First-principles data

monoclinic AuPS2 (No. 8) (uniaxial strain ∥ [001]: +2.4%, transverse dimensions constant) was studied in LDA (remark: doubtful: the gap is so narrow that the bands may be crossed or inverted), where its computed lowest direct band-gap energy E_dir equals 0.509 eV. orthorhombic ZrSi2C3 (No. 44) was studied in PBE0-1/3, where its computed lowest direct band-gap energy E_dir equals 2.317 eV. MgCd3O4 (P-4m2) was studied in r²SCAN, where its computed lowest direct band-gap energy E_dir equals 0.605 eV. Within DD-r2SCANH, tetragonal B2PAs (No. 115) (+1.5% isotropic strain within the (100) plane) is found to have a computed lowest direct band-gap energy E_dir of 1.960 eV. Within HSE06+D3(BJ), trigonal WSTe (No. 164) (+2.4% biaxial strain parallel to (0001), zero out-of-plane strain) is found to have a computed lowest direct band-gap energy E_dir of 1.653 eV. Ga4AlSb3As2 (Imm2) was studied in HSE, where its computed lowest direct band-gap energy E_dir equals 0.824 eV and its hole effective mass (harmonic mean over directions) equals 0.127 m0. Within DD-PBE0, tetragonal Ga3P2Sb (No. 119) (at 6 gigapascals) is found to have a computed lowest direct band-gap energy E_dir of 1.023 eV. In the lab, Ga3P2Sb (alloy, F-43m) shows a band gap of 1.7 eV (film, spectroscopic ellipsometry). rhombohedral NaAg2YCl6 (No. 148) was studied in r2SCANh+SOC, where its computed lowest direct band-gap energy E_dir equals 4.582 eV. beta-InSe (P63/mmc) was studied in optB88-vdW, where its computed lowest direct band-gap energy E_dir equals 0.185 eV. In the lab, InSe (P63/mmc) shows a band gap of 1.27 eV (300 K, optical absorption). CsPbTlCl6 (P312) (+2% biaxial strain in the (11-20) plane, other dimensions held) was studied in r2SCAN+SOC, where its computed lowest direct band-gap energy E_dir equals 2.552 eV. chalcopyrite MgSnAs2 (keeping the CdSnAs2 lattice) was studied in HSE, where its computed lowest direct band-gap energy E_dir equals 1.154 eV. Ag2Zn2In2TeSe5 (P1) was studied in HISS+SOC, where its computed lowest direct band-gap energy E_dir equals 1.314 eV.